DFT-PBEsol run on SnO2 (space group No. 62) finished: average volume per atom = 11.7 A^3/atom [expt.: SnO2 (P42/mnm): volume 11.91 Å³/atom (diffraction)]
rev-vdW-DF2 run on TaReS3Te (space group No. 156) (remark: without LO-TO splitting) finished: top zone-centre optical mode = 382 cm-1
DFT-PBEsol run on TaV2CN2 (space group No. 8), cell parameters taken from TaNb2CN2 finished: N(E) within ~0.2 eV of EF = 0.742 states/eV per atom, free-carrier plasma energy averaged over all directions = 2.948 eV, ⟨ρλ⟩ (orientational average) = 13.03 10⁻¹⁶ Ω m²
AM05 run on MgCa2Pt2 (space group Immm) finished: N(E) within ~0.2 eV of EF = 0.409 states/eV per atom
DFT-HSE06 run on YPb2SbO6 (space group C2/m), +3% shear strain between [001] and [010] (remark: without LO-TO splitting) finished: top zone-centre optical mode = 752 cm-1
r2SCAN+SOC run on Sr3Ga2SnGe (space group No. 44) finished: average volume per atom = 29.2 A^3/atom
revTPSS run on HfTa3Nb2C6 (space group No. 156) finished: E_f = -0.77 eV atom⁻¹
PBEsol+SOC run on TiFeNiAl (space group No. 216) finished: net magnetic moment μ = 0.10 μ_B/atom
DFT-PBEsol run on IrPSe (space group No. 31) finished: B0 = 184 GPa
PBEsol+DMFT run on AgMnInTe3 (space group No. 1), (100) in-plane biaxial strain of -1.5% finished: maximum PM-phase persistent d-shell moment = 4.791 μB, maximum short-time (τ = 0) d-shell moment = 4.814 μB
DFT-r2SCAN run on Si2ClF5 (space group No. 107) finished: E_f = -2.50 eV atom⁻¹
HLE17 run on beta-Sn3N4 (space group P63/m) finished: CBM effective mass = 0.09 m_e
PBEsol+DMFT run on ZrTaTi2 (space group No. 225) finished: maximum PM-phase persistent d-shell moment = 0.384 μB, maximum short-time (τ = 0) d-shell moment = 1.678 μB, quasiparticle mass renormalization = 1.214
r2SCAN+rVV10 run on Mo2CuRh (space group No. 139) finished: E_f = 0.10 eV atom⁻¹
GAM run on α-Li3Sb (remark: doubtful: the gap is so narrow that the bands may be crossed or inverted) finished: calculated direct band gap = 0.951 eV [expt.: Li3Sb (Fm-3m): smallest direct gap 3.1 eV (film, optical)]
HSE03 run on BaIn4Ge2Si (space group No. 123) finished: N(E) within ~0.2 eV of EF = 0.370 states/eV per atom
MACE-MPA-0 (machine-learned potential) run on hexagonal VSi2, under biaxial strain of +2% in the (11-20) plane, other dimensions fixed (remark: without LO-TO splitting) finished: top zone-centre optical mode = 361 cm-1
DFT-HSE06 run on W5Nb3 (space group P-4m2) finished: calculated bandgap energy = 0.00 eV
HISS run on Au2AgZn (space group P4/mmm), at 12 GPa (remark: without LO-TO splitting) finished: top zone-centre optical mode = 204 cm-1
DFT (LDA) run on 1T-PdSe2, -2% uniaxial strain parallel to [0001] finished: lowest zone-center optical phonon frequency (negative if imaginary) = 114.3 cm-1
DFT-PBEsol run on 2H-YCuO2, -0.8% uniaxial strain parallel to [0001] finished: ε(0) = 11.0
DFT (LDA) run on ScGe (space group Cmcm), +1.6% biaxial strain in the (001) plane finished: average volume per atom = 18.4 A^3/atom
DD-RSH-CAM run on Li3BN2 (space group No. 136), under 15 GPa pressure finished: calculated bandgap energy = 5.93 eV
DFT-r2SCAN run on CaHOF (space group R3m), -0.8% biaxial strain in the (0001) plane finished: E(ε) − E(0) = 0.721 meV/atom, average of the two in-plane principal stresses (tension taken as positive) = -1.065 GPa